DFT results

| crystal | symmetry | system | theory | result | expt. |
|---|---|---|---|---|---|
| carbon (C) | R-3m | (0001) slab, terminated by C over C | r2SCAN+rVV10 | work function 4.32 eV | C (graphite (HOPG), P63/mmc): work function 4.56 eV ((0001) face, UPS secondary electron cut-off) |
| Cd2MnBr6 | P-31m | - | r2SCAN+U+rVV10 | formation energy -1.12 eV/atom | - |